PET-OMAD-S (machine-learned potential) predicts that orthorhombic NiGe in Pnma (+2% biaxial strain in the (001) plane) has an average volume per atom of 13.3 Å^3/atom. Experiment gives unstrained NiGe (Pnma) a volume of 13.40 Å³/atom (diffraction).
PBEsol+U predicts that tetragonal SrPd₂Si₂ in P4/nmm has an average volume per atom of 18.1 Å^3/atom.
HSE06 predicts that monoclinic In₂Al₆AsPSb₆ in Cm (-1.5% biaxial strain in the (001) plane) has an average volume per atom of 28.0 Å^3/atom.
PBEsol predicts that SrZnGe2O6 in R-3 has an average volume per atom of 13.2 Å^3/atom.
PBEsol predicts that tetragonal Ta₂Ni₃ in P4/nmm (-1% biaxial strain in the (001) plane) has an average volume per atom of 13.1 Å^3/atom.
r2SCAN gives TaRu8 in I4/mmm an average volume per atom of 14.1 Å^3/atom.
MACE-MPA-0 (machine-learned potential) gives Mg2Pb3S3Se2 in Imm2 (at 6 GPa) an average volume per atom of 22.6 Å^3/atom.
EAM (force field) gives triclinic CoNiPt₂ in P1̄ an average volume per atom of 12.7 Å^3/atom.
PBEsol predicts that rhombohedral RaMoF₆ in R3̄m (-1% biaxial strain in the (11-20) plane) has an average volume per atom of 15.3 Å^3/atom.
AM05 predicts that cubic potassium niobate (+3% uniaxial strain along [001]) has an average volume per atom of 13.3 Å^3/atom. When unstrained KNbO3 (P4mm) is measured, the volume is 12.98 Å³/atom (diffraction).
MACE-MPA-0+D3(BJ) (machine-learned potential) gives Li3ReO4 in Imm2 an average volume per atom of 11.9 Å^3/atom.
TPSS gives trigonal SrScAg₂Ga₂ in P3̄m1 (+2.25% uniaxial strain along [0001]) an average volume per atom of 22.5 Å^3/atom.
PBEsol gives tetragonal Ti₂VCN₂ in I4mm (at 8 GPa) an average volume per atom of 9.0 Å^3/atom.
PET-OMat-S (machine-learned potential) gives ZrAl3-type Pd₃In (+0.5% uniaxial strain along [001]) an average volume per atom of 16.4 Å^3/atom.
PBEsol predicts that triclinic HfTi₇O₁₆ in P1 (+1% uniaxial strain along [001]) has an average volume per atom of 11.0 Å^3/atom.
PBEsol predicts that orthorhombic Al₇Ni₅ in Pmm2 has an average volume per atom of 12.9 Å^3/atom.
r2SCAN+rVV10 gives WAsBi in I4/mmm an average volume per atom of 22.5 Å^3/atom.
SOGGA predicts that orthorhombic Y₂FeC in Immm (-1% biaxial strain in the (001) plane) has an average volume per atom of 19.8 Å^3/atom.
r2SCAN gives tetragonal Ir₆SnGe in P4/nbm an average volume per atom of 15.1 Å^3/atom.
r2SCAN+D3(BJ) predicts that monoclinic C₁₄H₁₀N₄S₄ in C2/m has an average volume per atom of 10.8 Å^3/atom.
rVV10 predicts that trigonal Pd₃Nb₂S₈ in P3̄m1 has an average volume per atom of 24.7 Å^3/atom.
HSE06 gives monoclinic AgAu₃In in C2/c an average volume per atom of 18.3 Å^3/atom.
LDA gives InAgO in Cmme (at 2.5 GPa) an average volume per atom of 16.4 Å^3/atom.
r2SCAN predicts that monoclinic MgSnP₂O₈ in C2/m has an average volume per atom of 11.3 Å^3/atom.